YbP [Fm3̄m] by optB88-vdW -> cell parameter a 5.611 Å [experimental value: a = 5.542 Å (rock salt (NaCl type), single crystal, 300 K, X-ray diffraction)]
PbCu₂O₂ [C2/c] by r2SCAN0 -> cell volume per atom 15.1 Å^3/atom [experimental value: volume = 15.08 Å³/atom (diffraction)]
rutile MnF2 [P42/mnm] by RPBE (remark: the highest polar mode's) -> zone-center transverse-optic mode frequency ω_TO 291 1/cm
Cr2AlC MAX phase [P63/mmc] by OFR2 -> cell volume per atom 11.1 Å^3/atom